Measurements on CoNi3 (Fm-3m) find an ordered moment of 1.9 μB (for Co, neutron diffraction). At the DFT (LDA) level, rhombohedral CoNi3 (R-3m) shows a density of states within about 0.2 eV of the Fermi energy of 1.278 states/eV per atom, a mean Fermi velocity ⟨vF⟩ of 2.810 10⁵ m/s, a spin polarisation of the electronic states near the Fermi level of -72.55 % and a highest spin moment of any atom of 1.575 μ_B.
At the DFT-PBEsol level, zinc blende SnC (F-43m) (remark: without LO-TO splitting) shows a maximum zone-center phonon frequency (no LO-TO splitting) of 556 cm^-1.
At the DFT-PBEsol level, monoclinic RuCo5 (C2/m) ((100) plane strained biaxially by -1%) shows a calculated band gap of 0.00 eV.
According to DFT (LDA), trigonal ordered Ga1.5Al0.5BN3 (P3m1) has a density of states within about 0.4 eV of the Fermi energy of 0.062 states/eV per atom.
According to DFT-PBEsol, D019 Ti3Sn (P63/mmc) (+3% shear strain between [11-20] and [0001]) has a density of states within about 0.2 eV of the Fermi energy of 1.029 states/eV per atom, a strain energy Es of 1.094 meV atom⁻¹ and a shear stress component of 0.711 GPa.
At the HSE06@PBE level, orthorhombic AgBiOCl2 (Cmcm) shows a calculated band gap of 2.64 eV.
At the PET-OMat-S+D3(BJ) (machine-learned potential) level, trigonal ordered In0.25Ga0.75Te0.25Se0.75 (P3m1) (remark: without LO-TO splitting) shows a maximum zone-center phonon frequency (no LO-TO splitting) of 286 cm^-1.
At the DFT-PBE level, a sheet of CaCdCl4 (-3% uniaxial strain in its plane, at right angles to a shortest lattice vector) shows an electron affinity χ of 3.98 eV.
In experiments on unstrained LiNbO3 (R3c), the optical gap is 3.68 eV (direct, stoichiometric composition). At the HSE06@PBE level, ferroelectric LiNbO3 (uniaxial strain ∥ [11-20]: -1%) shows a calculated band gap of 5.42 eV.
At the DFT-PBEsol level, monoclinic Hf3GeO8 (P2/m) shows a cell volume per atom of 11.6 A^3/atom.
In the lab, PtMn3 (Pm-3m) shows an ordered moment of 3 μB (for Mn, 77 K, neutron powder diffraction). At the DFT-PBE level, cubic PtMn3 (Pm-3m) (remark: not the ground state) shows a density of states within about 0.2 eV of the Fermi energy of 1.172 states/eV per atom, a spin polarisation of the electronic states near the Fermi level of 16.05 % and a highest spin moment of any atom of 0.690 μ_B.
As measured, SiC (P63mc) has a band gap of 3.3 eV (2H, indirect). According to HSE06@PBE, 2H-SiC (hexagonal wurtzite as starting point) has a calculated band gap of 3.20 eV.